Computed values

DFT (r2SCAN) gives Na2Au3Sn in R-3m a ΔH_f of -0.35 eV/atom.

As measured, Sr3(PO4)2 (R-3m) has a formation enthalpy of -3.292 eV/atom (298 K). r2SCAN+rVV10 predicts that alpha-Sr3(PO4)2 in R-3m has a ΔH_f of -3.23 eV/atom.

Experimentally, ScSb (Fm-3m) has a formation enthalpy of -224 kJ/mol (298 K, direct synthesis calorimetry). DFT (r2SCAN) gives rock-salt scandium monoantimonide a ΔH_f of -1.12 eV/atom.

DFT (r2SCAN) gives BC5Na in Imm2, #44 a ΔH_f of -0.12 eV/atom.